Calculations on AlB3N4 in P-6m2 with DFT (LDA) yield a volume of 10.0 Å³/atom.

With rigid-ion Morse (force field), we obtain for rhombohedral barium titanium oxide (-2.4% [1-100] uniaxial strain) a volume of 12.7 Å³/atom. In experiments on unstrained BaTiO3 (R3m), the volume is 12.85 Å³/atom (diffraction).

Calculations on BaPbH6 in R-3m (under 4 GPa) with MACE-MPA-0 (machine-learned potential) yield a volume of 12.7 Å³/atom.

With DFT-PBEsol, we obtain for NaTaO3 (sodium tantalum oxide) in R3c a volume of 11.9 Å³/atom. Experimentally, NaTaO3 (Pnma) has a volume of 11.74 Å³/atom (diffraction).

With RPBE, we obtain for Ba2ZrSnO6 in P4/mmm a volume of 15.4 Å³/atom.

Calculations on La2Pd2ZnSn in Pc (+1.2% equibiaxial strain in (100)) with DFT-r2SCAN yield a volume of 24.1 Å³/atom.

With PET-OMAD-S+D3(BJ) (machine-learned potential), we obtain for Al2SeS in R3m (ordering with R3m symmetry, 0% of pairs unlike) a volume of 21.8 Å³/atom.

Calculations on Pt8GeSi7 in Pm (-1.5% equibiaxial strain in (100)) with SevenNet-0 (machine-learned potential) yield a volume of 15.7 Å³/atom.

With DFT-PBEsol, we obtain for DyFe2Si2 in I4/mmm a volume of 14.3 Å³/atom.

Calculations on GeSi7 in Pmm2 with GFN1-xTB (tight binding) yield a volume of 22.3 Å³/atom.

With PET-OMat-S (machine-learned potential), we obtain for Hf2SiN3 in C2/m a volume of 10.6 Å³/atom.

Calculations on NbAs in I41md with DFT-r2SCAN yield a volume of 17.7 Å³/atom. In the lab, it shows a volume of 17.39 Å³/atom (diffraction).

With DFT-PBEsol, we obtain for ZrWSi2 in Pmmm a volume of 15.7 Å³/atom.

Calculations on PbTiO3 in Amm2 (+1.5% biaxial strain in the (001) plane) with SevenNet-l3i5 (machine-learned potential) yield a volume of 13.4 Å³/atom. In the lab, unstrained PbTiO3 (P4mm) shows a volume of 12.66 Å³/atom (90 K, diffraction).

With DFT-PBEsol, we obtain for ZnSiN2 (zinc silicon nitride) in P3m1 a volume of 10.5 Å³/atom.

With DFT-PBE, we obtain for B1 zirconium mononitride a volume of 12.1 Å³/atom. When it is measured, the volume is 11.99 Å³/atom (diffraction).